Crystal & Symmetry & Case & lab value & Theory & Remark & Result \\
\hline
Au1 Sn2 & Fm-3m, no. 225 & - & - & r2SCAN & doubtful & mean Fermi velocity 9.889 10⁵ m/s \\
C6 Nb1 Ta5 & Pmmm, no. 47 & ε$_{biax}$ = +3% in the (001) plane & - & CHGNet 0.3.0 (machine-learned potential) & - & volume 11.5 Å³/atom \\
WNbCSi & R3m & +1.2% biaxial strain in the (0001) plane & - & r2SCAN & - & strain normal to the (0001) plane -1.630 % \\
Co1 Ir1 & R-3m, no. 166 & uniaxial strain ∥ [0001]: -1.2% & - & optB88-vdW & - & net moment 0.00 μB/atom \\
Br3 Cl3 Cs2 Pb2 & R-3m, no. 166 & - & CsPbBr1.5Cl1.5 (alloy, Pnma): band gap = 2.6 eV (diffuse reflectance) & HSE06@PBE & - & computed band gap 2.25 eV \\
disilver sulfide (Ag$_{2}$S) & Cmcm, no. 63 & - & Ag2S (α, monoclinic): band gap = 1.0 eV (298 K, approximate value) & HSE06 & - & computed band gap 2.16 eV \\
As1 B6 N5 & R32, no. 155 & - & - & GFN1-xTB (tight binding) & - & computed smallest direct gap 1.350 eV \\
Mo1 Nb1 Te4 & - & 2D form & - & PBEsol & - & density of states within about 0.2 eV of the Fermi level 0.751 states/eV per atom \\
B2 N1 P1 & R3m, no. 160 & ε$_{biax}$ = +1% in the (0001) plane & - & PBE & - & volume 9.0 Å³/atom \\
Zn7S5Se2 & I-4m2 & - & - & PBEsol+U & - & computed band gap 2.15 eV \\
O1 Te2 Y2 & P-6m2, no. 187 & uniaxial strain ∥ [0001]: +2% & - & PBE & - & energy relative to the unstrained cell 5.272 meV/atom; uniaxial stress, positive in tension 2.937 GPa \\
Ag1 Al1 Cs2 I6 & P4/mmm, no. 123 & - & - & PET-OMAD-S (machine-learned potential) & - & shear modulus (Hill average) 8.59 GPa; Young's modulus (Hill average) 22.50 GPa; elastic constant C11 40.97 GPa; elastic constant C12 11.53 GPa; elastic constant C13 10.25 GPa; elastic constant C33 32.35 GPa \\